Formula & Space group & Case & Functional & Remark & Result & experiment \\
\hline
Al$_{5}$Ga$_{2}$P$_{6}$As & R3m & - & SCAN+rVV10 & - & calculated smallest direct gap 2.098 eV & - \\
Y$_{2}$GaAl$_{4}$Si & Amm2 & - & SevenNet-l3i5 (machine-learned potential) & doubtful: it relaxed to a cell whose proportions differ from the given one's by over 8% & volume 19 Å³ per atom & - \\
Rh2MoTaTi2 & #99 & keeping the Ti2TaMoCu2 lattice & PBEsol & - & mean distance to the nearest neighbour 2.572 Å; mean distance from the Rh site to its first shell of neighbours 2.778 Å & - \\
MgCuO2 & I4mm & - & HSE06+D3(BJ) & doubtful & calculated band gap 0.0 eV & - \\
KTlRuF6 & F-43m & - & SevenNet-l3i5 (machine-learned potential) & without LO-TO splitting & highest zone-center phonon frequency 533 cm⁻¹ & - \\
CdZn$_{3}$O$_{4}$ & P$\bar{4}$m2 & -0.75% (001) biaxial strain & PBE0 & - & onset of strong absorption (10 per μm) 2.662 eV; reflectance at 589 nm 12.77 %; refractive index at 589 nm 2.112; extinction coefficient at 589 nm 0.000; refractive index at 193 nm 1.842; extinction coefficient at 193 nm 0.389 & - \\
orthorhombic NiGe & Pnma & - & PET-OMAD-S (machine-learned potential) & - & volume 13 Å³ per atom & volume = 13.40 Å³/atom (diffraction) \\
MgYCu$_{2}$ & Fm$\bar{3}$m & - & PET-OMat-S (machine-learned potential) & without LO-TO splitting & highest zone-center phonon frequency 228 cm⁻¹ & - \\
Ga$_{2}$AlB$_{2}$N$_{5}$ & R3m & - & r²SCAN & - & calculated smallest direct gap 3.700 eV & - \\
In$_{2}$B$_{2}$P$_{3}$As & P3m1 & - & HSE06 & - & lowest optical phonon at the zone centre (negative if imaginary) -32.94 cm⁻¹ & - \\
Hg$_{2}$Mg$_{2}$S$_{3}$Te & Cm & - & SCAN & doubtful: it includes the strain energy of another functional's geometry & formation energy -0.8 eV per atom & - \\
Ti$_{4}$SnS$_{10}$ & C2/m & constrained to the Hf$_{4}$SnS$_{10}$ lattice & BEEF-vdW & - & calculated smallest direct gap 0.618 eV & - \\
Nb$_{4}$InGaC$_{2}$ & P$\bar{6}$m2 & - & PET-MAD-S 1.6 (machine-learned potential) & - & lowest optical phonon at the zone centre (negative if imaginary) 62.04 cm⁻¹ & - \\
CGe$_{13}$Si$_{2}$ & P3m1 & +2% (0001) biaxial strain & LDA & - & density of states within about 0.4 eV of the Fermi level 0.092 states/eV per atom & - \\
CoCu$_{3}$ & Pm$\bar{3}$m & - & r²SCAN & - & formation energy 0.1 eV per atom & - \\
WMoPt2 & P4/mmm & - & SevenNet-l3i5 (machine-learned potential) & without LO-TO splitting & highest zone-center phonon frequency 229 cm⁻¹ & - \\
V2MoSe6 & P-6m2 & +2% uniaxial strain along [11-20] & rev-vdW-DF2 & - & net magnetic moment 0.2 μB per atom & - \\
RhCo$_{6}$Pt & P$\bar{6}$m2 & - & PBEsol+DMFT & - & largest lasting moment of a d shell in the paramagnet 0.820 μB; largest instantaneous moment of a d shell 1.648 μB; mass enhancement of the quasiparticles 2.103 & - \\
C$_{10}$H$_{10}$Br$_{4}$N$_{2}$Pt & C2/m & shear strain of +4.5% between the [001] and [010] directions & r2SCAN+D3(BJ) & - & mean electron effective mass 3.01 electron masses & - \\
NbRhAl$_{5}$ & P4/mmm & - & rSCAN & - & formation energy -0.6 eV per atom & - \\
TaRuFeTl & F-43m & - & HSE06 & - & volume 15 Å³ per atom & - \\
Hf$_{2}$TiO & Cc & - & HSE06 & - & bulk modulus 160 GPa & - \\
HfVMoGa$_{4}$ & I$\bar{4}$m2 & - & r²SCAN & - & density of states within about 0.2 eV of the Fermi level 0.506 states/eV per atom & - \\
La4Y3AlO12 & P-1 & -1.2% biaxial strain in the (100) plane & PET-OMAD-S (machine-learned potential) & - & volume 14 Å³ per atom & - \\